Calculated properties

PbCdTe₂ in R3̄m was studied in PET-OMat-S (machine-learned potential), where its cell volume per atom equals 32.0 Å3/atom. lithium tetrathiophosphate in I4̄2m was studied in DFT-PBE, where its cell volume per atom equals 20.0 Å3/atom. Within PET-OMat-S (machine-learned potential), MoRu in P-6m2 is found to have a cell volume per atom of 14.7 Å3/atom. Experiment gives ThAu2 (P6/mmm) a volume of 22.06 Å³/atom (diffraction). ThAu₂ in P6/mmm was studied in DFT-r2SCAN, where its cell volume per atom equals 22.7 Å3/atom. Measurements on WN (P-6m2) find a volume of 10.23 Å³/atom (diffraction). tungsten mononitride in P6₃mc was studied in DFT-r2SCAN, where its cell volume per atom equals 11.8 Å3/atom. In experiments on SnSb (Fm-3m), the volume is 28.79 Å³/atom (diffraction). SnSb in I-4m2 was studied in MACE-MPA-0 (machine-learned potential), where its cell volume per atom equals 28.5 Å3/atom. Within MACE-MPA-0 (machine-learned potential), ordered In₀.₂₅Ga₀.₇₅N in P1 is found to have a cell volume per atom of 12.6 Å3/atom. Within GFN1-xTB (tight binding), Ni3RuSi8 in Pm-3m is found to have a cell volume per atom of 15.1 Å3/atom. Experimentally, PbF2 (Fm-3m) has a volume of 17.46 Å³/atom (diffraction). cubic lead difluoride was studied in optB88-vdW, where its cell volume per atom equals 18.2 Å3/atom. Within MACE-MPA-0 (machine-learned potential), Ag2TaNbO6 in R-3 is found to have a cell volume per atom of 12.6 Å3/atom. In experiments on IrSn4 (I41/acd), the volume is 22.66 Å³/atom (diffraction). Within PET-OMat-S (machine-learned potential), PtSn4-type IrSn₄ is found to have a cell volume per atom of 23.7 Å3/atom. Within WC, CaMg₄Y in P6̄m2 is found to have a cell volume per atom of 26.1 Å3/atom. As measured, NaNiO2 (C2/m) has a volume of 9.98 Å³/atom (diffraction). O'3-NaNiO2 in C2/m was studied in DFT-PBEsol, where its cell volume per atom equals 9.8 Å3/atom. Within PBE+U, TiSn2SiO8 in P3m1 is found to have a cell volume per atom of 25.7 Å3/atom. Within DFT-PBEsol, TaNbSb2 in Imm2 is found to have a cell volume per atom of 20.7 Å3/atom. MoW₂O₉ in Cmmm was studied in DFT-r2SCAN, where its cell volume per atom equals 14.9 Å3/atom.